compound & space group & case & observed & method & remark & result \\
\hline
Ag2Al2SeS3 & C2 & - & - & a fit to the RPA's screening (on r2SCAN's bands) & - & screening parameter μ 1.25 Å⁻¹ \\
Ti4WC5 & C2/m & - & - & r2SCAN with the coupling to phonons & - & linear specific heat coefficient at the r2SCAN level 9.03 mJ/(mol K²) \\
BeZnSn2As4 & I-4 & - & - & r2SCAN+rVV10 & - & heat of formation -0.2 eV per atom \\
GaAl2N3 & Cm & - & - & Boltzmann equation in r2SCAN & - & r2SCAN BTE coherent share of κ_lat at 300 K 0.10 %; κL,max/κL,min at 300 K (r2SCAN, BTE) 1.47; lattice contribution to the thermal conductivity along the least conducting axis at 300 K, calculated by solving the BTE with the r²SCAN functional 105.80 W/(m·K); r2SCAN BTE mode-averaged phonon linewidth normalized by frequency at 300 K 0.27 %; mean phonon thermal conductivity at 300 K calculated with the r2SCAN functional 129.2 W/(m·K) \\
HfNiSi & Pnma & (210) face, ISPIN = 1 & - & r²SCAN & - & electron work function 4.4 eV \\
RuSi4P4 & P1 & - & - & r²SCAN & - & density 3.70 g cm⁻³; E_hull (compound itself excluded from the hull) -75 meV atom⁻¹; cohesive energy (E_coh) 4.69 eV per atom \\
Ti4MnBi2 & I4/mcm & - & - & r2SCAN+rVV10 & - & shear modulus G 56 GPa; modulus of elasticity 139 GPa \\
AlGeTe & R-3m & bands: hse06, direction: fastest, kelvin: 300, field: 20, length: 50, height: 0.01 & - & ensemble Monte Carlo (on r2SCAN's valleys corrected by HSE06, with an input set by hand) & with an input chosen by hand & electron peak velocity v_peak 0.62 10⁷ cm/s; electric field to reach 90% of the maximum electron drift velocity 18 kV/cm; electron velocity roll-off from the peak field Ep to 2E_p 7 %; electron vd (20 kV/cm) 0.582 10⁷ cm/s; average electron energy at 20 kV/cm 0.083 eV; mean electron velocity over the first 50 nm of travel (E = 20 kV/cm) 0.57 10⁷ cm/s \\
CaAu6Si2 & R-3m & - & - & Meep, on r2SCAN & - & wire-grid extinction ratio (ER) at λ = 193 nm 15.4 dB; WGP transmittance at 193 nm 26 % \\
Ta6Nb5Rh & Immm & - & - & PBEsol & - & shear modulus G 59 GPa; modulus of elasticity 162 GPa \\
LiMgAs & F-43m & - & - & r2SCAN+rVV10 & - & theoretical direct band gap 2.39 eV \\
alpha-zinc pyrovanadate & - & - & - & HSE06 & - & theoretical direct band gap 4.10 eV \\
NbBr4 & C2/m & (20-3) surface & - & r2SCAN+rVV10 & - & surface energy 0.1 J/m² \\
stannite copper zinc silicon sulfide & - & - & - & r²SCAN & - & static dielectric constant κ 9 \\
Sr2BiVO6 & Cmc2_1 & - & - & PBEsol, harmonic & - & lowest zone-centre optic phonon wavenumber calculated with PBEsol (negative when imaginary) 65 cm-1; highest Γ-point phonon frequency without LO-TO splitting (PBEsol) 835 cm-1; lowest phonon frequency at cell-doubling q-points (PBEsol, negative if imaginary) 30 cm-1; GGA-PBEsol frequency of the leading phonon instability (negative, 0 if absent) 0 cm-1; PBEsol highest phonon frequency ω_max 859 cm-1; average phonon wavenumber in GGA-PBEsol 312 cm-1 \\
CaCdF4 & I4_1/amd & - & - & r2SCAN+rVV10, averaged at 300 K & - & ⟨mh*⟩ 3.63 m_0 \\
AcGaO3 & Pm-3m & (100) face & - & r²SCAN & - & surface energy 1.7 J/m² \\
Sc3IrO & Cmcm & (130) face & - & r²SCAN & - & surface energy 1.3 J/m² \\
Sc4S3 & Cmmm & - & - & r²SCAN & - & heat of formation -1.8 eV per atom \\
LiTaNb2 & Cmmm & - & - & r2SCAN, with independent particles & - & k_film(193 nm) 2.58; Re(ñ) of the film at 193 nm 1.25; film thickness required to reach an optical density of 3 at 193 nm 43 nm \\
CaBe2As2 & P-3m1 & - & - & HSE06 & - & theoretical direct band gap 2.07 eV; density 3.92 g cm⁻³; E_hull (compound itself excluded from the hull) -93 meV atom⁻¹ \\
TiMnZnGa & Pmmm & - & - & r²SCAN & - & density 6.67 g cm⁻³; E_hull (compound itself excluded from the hull) 16 meV atom⁻¹; cohesive energy (E_coh) 3.38 eV per atom; electronic DOS g(EF) 0.42 per eV per atom \\
AgScO2 & P63/mmc & - & AgScO2 (R-3m): optical gap 3.8 eV (powder, diffuse reflectance) & HSE06 & - & theoretical energy band gap 3.5 eV \\
RuIr2 & P-3m1 & - & - & r2SCAN, Reuss's bound at 300 K & - & r2SCAN Reuss-averaged bulk modulus at 300 K 352.1 GPa \\
β-gallium oxyhydroxide & - & - & - & strained cells' stresses (r2SCAN) & - & longitudinal modulus CL as entered in AMSET 288 GPa \\
α-neodymium(III) sulfide & - & - & Nd2S3 (γ, Th3P4-defect structure, I-43d): optical gap 3.0 eV (approximate value, optical absorption) & HSE06 & 4f levels left out & theoretical direct band gap 1.53 eV \\
ZnAl4As4Se & R3m & wavelength: 589 & - & HSE06 with independent particles & - & optical absorption coefficient at 589 nm (HSE06 bands) 0 per μm; HSE06 high-frequency dielectric constant in the independent-particle approximation 7.36 \\
ScNi2In2 & P-3m1 & - & - & r²SCAN & - & highest zone-centre vibrational wavenumber excluding the longitudinal-optical (LO) shift 237 cm-1; frequency of the lowest-lying optical mode 118 cm-1; frequency of Sc vibrating in phase with its periodic images 201.8 cm-1 \\
Y6MgNi2 & Immm & - & - & r²SCAN & - & bulk modulus B 53 GPa \\
ZnNi2O4 & I4_1/a & gap: own, wavelength: 248, period: 100, width: 30, height: 150 & - & r2SCAN with the gap of VASP's r2SCAN, with independent particles & - & Re(ñ) of the film at 248 nm 1.95; k_film(248 nm) 1.46 \\
AuIn2 & Fm-3m & - & formation enthalpy -18 kcal/mol (298.15 K) & r²SCAN & - & heat of formation -0.3 eV per atom \\
Mg3Pd4Bi & R-3m & - & - & PBEsol & - & shear modulus G 32 GPa; modulus of elasticity 88 GPa \\